DFT results

crystal	space group	method	result	measured
rubidium hexafluoroscandate	Fm-3m, #225	DFT-HSE06	calculated minimum vertical gap between the valence and conduction bands 8.17 eV; density 3.40 g/cm^3; energy relative to competing phases 29 meV/atom	-
Al2 Ba1 Se4	Ama2, #40	DFT-HSE06	calculated minimum vertical gap between the valence and conduction bands 4.00 eV	-
Cu1 S3 Sc1 Sr1	Cmcm, #63	DFT-HSE06	calculated minimum vertical gap between the valence and conduction bands 2.12 eV	-
KTl5S3	Cm	DFT-r2SCAN	calculated minimum vertical gap between the valence and conduction bands 1.57 eV	-
Li5 Mn1 N4	P-4m2, #115	DFT-HSE06	calculated minimum vertical gap between the valence and conduction bands 1.88 eV	-
CeNBr	P4/nmm	DFT-r2SCAN	calculated minimum vertical gap between the valence and conduction bands 1.61 eV	-
As3 Rb1 Zn4	R-3m, #166	DFT-HSE06	calculated minimum vertical gap between the valence and conduction bands 0.64 eV	As3 Rb1 Zn4 (P4/mmm): band gap 0.58 eV (polycrystal, Arrhenius fit of intrinsic resistivity above 595 K)
Ga4B9N9S4	P3m1	DFT-HSE06	calculated minimum vertical gap between the valence and conduction bands 2.64 eV	-
Cs1 Lu1 S2	P6_3/mmc, #194	DFT-HSE06	calculated minimum vertical gap between the valence and conduction bands 3.89 eV	-
Cl6 Cr1 Cs2 Sn1	I4/mmm, #139	r²SCAN+U	calculated minimum vertical gap between the valence and conduction bands 0.71 eV	-
Ni3 Sb4 Th3	I-43d, #220	r²SCAN+rVV10	calculated minimum vertical gap between the valence and conduction bands 1.02 eV	-
BaBe4O5	C2	r²SCANh	calculated minimum vertical gap between the valence and conduction bands 5.79 eV; density 4.20 g/cm^3; energy relative to competing phases 26 meV/atom	-
Sr2Lu4Hg3O11	R-3m	DFT-HSE06	calculated minimum vertical gap between the valence and conduction bands 3.47 eV	-
potassium metaantimonate	Fd-3m, #227	DFT-HSE06	calculated minimum vertical gap between the valence and conduction bands 3.42 eV	-
Li2 O3 Th1	Cmmm, #65	DFT-HSE06	calculated minimum vertical gap between the valence and conduction bands 5.03 eV	-
Ag2 Rb1 S4 V1	P2, #3	DFT-HSE06	calculated minimum vertical gap between the valence and conduction bands 1.95 eV	-